Calculated properties

Q: What does r2SCAN+rVV10 give for Cu2 Li3 Si1 (space group P-3m1)?
A: The average volume per atom is 13 Å3/atom.

Task: estimate the r2SCAN meta-GGA result for lead hydroxychloride (space group P63mc).
Answer: formation energy -1.3 eV atom⁻¹
In the lab, Pb(OH)Cl (laurionite, Pnma) shows a formation enthalpy of -110.1 kcal/mol.

Q: What does r2SCAN meta-GGA give for Cu1 N3 Th2 (space group Immm)?
A: The formation energy is -1.3 eV atom⁻¹.

Task: estimate the the Bethe-Salpeter equation (on r2SCAN's bands) result for C2 O6 Pb1 Pd1 (space group P-1).
Answer: E_b^BSE (lowest singlet exciton) 2.067 eV, energy of the first bright exciton relative to the lowest singlet exciton 1248 meV, total oscillator strength per unit volume of the lowest-energy bright exciton 0.55 per nm³ and ΔE_ST 725.4 meV

Task: estimate the the learned potential PET-MAD, at its own relaxed structure and not DFT's result for calcium hafnate (space group Imma).
Answer: MLIP equilibrium volume V_0 12.84 Å3/atom, E_form (relaxed and evaluated with an ML potential) -3.637 eV atom⁻¹ and MLIP hull distance at the MLIP-optimized geometry 23 meV atom⁻¹

Task: estimate the HSE06 hybrid DFT result for O6 Sn1 Ta2 (space group P-31m).
Answer: calculated band gap E_g 3.1 eV

Q: What does r2SCAN meta-GGA give for rocksalt strontium oxide (space group Fm-3m)?
A: The average volume per atom is 17 Å3/atom.
As measured, SrO (Fm-3m) has a volume of 14.99 Å³/atom (diffraction).

Q: What does r2SCAN meta-GGA give for Be1 Pd2 (space group I4/mmm)?
A: The r2SCAN resistivity of a square wire of width 8 nm at 300 K is 10.8 μΩ-cm.

Q: What does Boltzmann equation in PET-MAD, on a structure that the potential relaxed and DFT didn't give for Na1 O2 Rh1 (space group Fd-3m) (temperature: 300)?
A: The relative coherence contribution to the lattice thermal conductivity at 300 K (BTE, machine-learned potential) is 2 %, the relative contribution of four-phonon processes to the scattering of heat-carrying modes at 300 K, from the Boltzmann transport equation with a machine-learned potential is 9 % and the phonon mean free path at 50% cumulative lattice thermal conductivity at 300 K (BTE, machine-learning potential) is 111.3 nm.

Task: estimate the r2SCAN+rVV10 result for Ga5 Ni1 Sc1 (space group P4/mmm).
Answer: solar absorptance α_s (flat surface) 37 %, localised surface plasmon Q factor (−ε_1/ε_2) for 1064 nm light 0.10, reflectance (1064 nm) 66 %, daylight transmittance at a film thickness of 10 nm 14 %, ΔR between polarizations at 1064 nm 9 points and E_p,mid/E_p,max of the three principal plasma energies 1

Q: What does r2SCAN+rVV10 give for α-sodium aluminate?
A: The calculated density is 3.65 g/cm^3, the formation energy ΔE_cp relative to the most competing phases is 5 meV atom⁻¹ and the cohesion energy is 5.48 eV atom⁻¹.
In the lab, it shows a density of 3.61 g/cm³ (α-NaFeO2 type, high-pressure form, synthesised at 110 kbar and 900 C).

Task: estimate the GGA-PBEsol result for Sn1 Te1 Zr1 (space group P4/nmm).
Answer: phonon-limited resistivity along the most conductive direction at 300 K 21.23 μΩ-cm, resistivity anisotropy ρ_max/ρ_min 7.55, electron-phonon resistivity at 77 K in the Ziman approximation 4.84 μΩ-cm, temperature coefficient of the phonon-limited resistivity at 300 K 0.36 % per K, Drude scattering time τ at 300 K 29.0 fs and DFT-PBEsol intraband plasma frequency 2.38 eV

Task: estimate the GGA-PBE result for Ca6 F2 Tl5 (space group I4/mmm).
Answer: calculated density 6.34 g/cm^3, formation energy ΔE_cp relative to the most competing phases 24 meV atom⁻¹, cohesion energy 3.06 eV atom⁻¹ and DOS(E_F) 0.46 per eV per atom

Q: What does r2SCAN+rVV10 give for Cs1 Cu1 F4 (space group P4/mbm) (spin-paired calculation)?
A: The calculated band gap E_g is 1.1 eV.

Q: What does r2SCAN meta-GGA give for N3 O1 P2 Tl1 (space group Ima2)?
A: The net spin moment is 0.0 μB/atom.

Task: estimate the r2SCAN meta-GGA result for Cu2 S2 Tl1 (space group Pnma).
Answer: formation energy -0.3 eV atom⁻¹